Computed values

According to r2SCAN, Cd2GeSiO6 (R3) (+1.6% uniaxial strain along [0001]) has a lattice constant a of 4.984 Å, a lattice constant c of 15.25 Å, a density of 6.403 g/cm³, a mean distance to the nearest neighbour of 1.893 Å, a shortest distance from Cd to its first shell of neighbours of 2.189 Å and a longest distance from Cd to its first shell of neighbours of 2.195 Å. At the PBE level, Si2GeSn (P3m1) shows a lattice constant a of 4.054 Å, a lattice constant c of 13.80 Å, a density of 4.186 g/cm³ and a mean distance to the nearest neighbour of 2.486 Å. According to PBE, AgSrSeCl (P4/nmm) has an energy of formation of -1.42 eV/atom. In the lab, LiF (Fm-3m) shows a volume of 8.17 Å³/atom (diffraction). At the PBE level, B1 lithium fluoride shows a volume of 8.4 Å³/atom. According to r2SCAN, CuNaSe (P4/nmm) has a bulk modulus of 47 GPa. At the PBE level, ordered In0.8Ga0.2P0.2Sb0.8 (Cm) (+2% biaxial strain in the (010) plane) shows a lattice constant a of 15.34 Å, a lattice constant b of 4.488 Å, a lattice constant c of 11.32 Å, a density of 5.142 g/cm³, a mean distance to the nearest neighbour of 2.715 Å and a shortest distance from Sb to its first shell of neighbours of 2.720 Å. At the PBE0 level, Ga3PSb2 (Imm2) shows a computed smallest direct gap of 1.698 eV. According to PBE+D3(BJ)-ATM, ordered InGa0.5Al0.5Se3 (P-6m2) has a bulk modulus of 62 GPa. At the PBEsol level, a sheet of TlGaTe2 (+0.75% uniaxial strain in its plane, at right angles to a shortest lattice vector) shows an energy relative to the unstrained cell of 0.247 meV/atom and a uniaxial stress, positive in tension of 0.330 N/m. According to LDA, HfY2GeO7 (Cm) (at 2.5 GPa) has a computed smallest direct gap of 2.374 eV. At the HSE06@PBE level, ZnCd2CaO4 (Pm) (+2.4% shear strain between [010] and [001]) shows a computed band gap of 2.01 eV. According to mBJ, AlScLa2O6 (P4/mmm) (remark: doubtful) has a hole mass (harmonic mean over directions) of 0.869 m_e. In the lab, ZrO2 (Fm-3m) shows a band gap of 5.8 eV (cubic fluorite, indirect). According to LDA, cubic zirconium dioxide has a computed band gap of 3.21 eV. At the r²SCAN+D3(BJ) level, HgSe (P3121) (on the lattice of HgS) (remark: doubtful) shows a density of states within about 0.2 eV of the Fermi level of 0.382 states/eV per atom. Experiment gives TiO2 (phase not stated) at ambient pressure a band gap of 3.0 eV (298 K). At the r2SCAN level, baddeleyite-type titania (P21/c) (at 4 GPa) shows a computed band gap of 2.60 eV. Experimentally, Pt (Fm-3m) has a C44 of 76.5 GPa (single crystal, 300 K), a Poisson's ratio of 0.39 (fcc, 293 K), a longitudinal speed of sound of 4080 m/s (fcc, 293 K), a transverse speed of sound of 1.76 km/s (polycrystal) and a Debye temperature of 240 K (compiled low-temperature limit). According to PBE, fcc platinum has an elastic constant C44 of 62.19 GPa, a Poisson's ratio (Hill average) of 0.399, a longitudinal speed of sound in a polycrystal of 3.936 km/s, a transverse speed of sound in a polycrystal of 1.613 km/s and an elastic Debye temperature of 217.3 K. At the PBE level, Rh4PdNiS8 (F-43m) shows a density of states within about 0.4 eV of the Fermi level of 0.625 states/eV per atom. At the PET-OMAD-S+D3(BJ) (machine-learned potential) level, ordered W0.5Mo0.5S1.75Te0.25 (P3m1) (remark: without LO-TO splitting) shows a top optical phonon of 459 cm-1. According to WC, B2 ZnY (Pm-3m) (remark: without LO-TO splitting) has a top optical phonon of 148 cm-1. According to HSE06, TiSiC2 (P3m1) (+0.75% biaxial strain in the (0001) plane) has a computed band gap of 1.76 eV. At the LDA level, SnTiBa2O6 (P4/mmm) (+1% biaxial strain in the (001) plane) shows a computed band gap of 1.84 eV. At the MACE-MPA-0 (machine-learned potential) level, CoPb2Se2Te (P3m1) shows a bulk modulus of 47 GPa. At the PBE+D3(BJ) level, SnW3S6Se2 (Pm) shows a density of states within about 0.4 eV of the Fermi level of 0.190 states/eV per atom. At the PBE level, PtIr3 (Cmmm) (+2.4% uniaxial strain along [100]) shows a volume of 14.9 Å³/atom.